Compound & Space group & System & measured & Theory & Result \\
\hline
Ba1 Nb2 O6 & C2/m, No. 12 & at the lattice parameters of SrNb2O6 & unstrained Ba1 Nb2 O6 (C2221): band gap 3.77 eV (powder, diffuse reflectance) & DFT-PBEsol & theoretical E_g^dir 3.346 eV \\
O2 Si1 & I-4, No. 82 & - & O2 Si1 (P42/mnm): optical gap 8.75 eV (single crystal, 290 K, optical absorption threshold) & DFT-HSE06 & theoretical E_g^dir 7.480 eV \\
antifluorite Li2S & - & - & - & DD-RSH-CAM & theoretical E_g^dir 6.274 eV \\
Lu2 O7 Sn2 & Fd-3m, No. 227 & - & - & DD-RSH-CAM & theoretical E_g^dir 5.774 eV \\
Si5 Sn1 & I-4m2, No. 119 & - & - & HISS & theoretical E_g^dir 1.123 eV \\
wurtzite CdSe & - & under +3.38% shear between [1-100] and [0001] & unstrained CdSe (hexagonal, P63mc): band gap 1.75 eV & rSCAN & theoretical E_g^dir 0.999 eV \\
Mg1 Se2 Sr1 & R3m, No. 160 & at the lattice parameters of CaMgSe2 & - & MS2 & theoretical E_g^dir 2.935 eV \\
Au1 Ga1 Zr1 & F-43m, No. 216 & - & - & DFT-HSE06 & theoretical E_g^dir 1.029 eV; Voigt–Reuss–Hill shear modulus 58.01 GPa; Young's modulus (Voigt–Reuss–Hill average) 151.4 GPa; elastic stiffness c11 183.6 GPa; elastic stiffness c12 101.8 GPa; elastic stiffness c44 73.32 GPa \\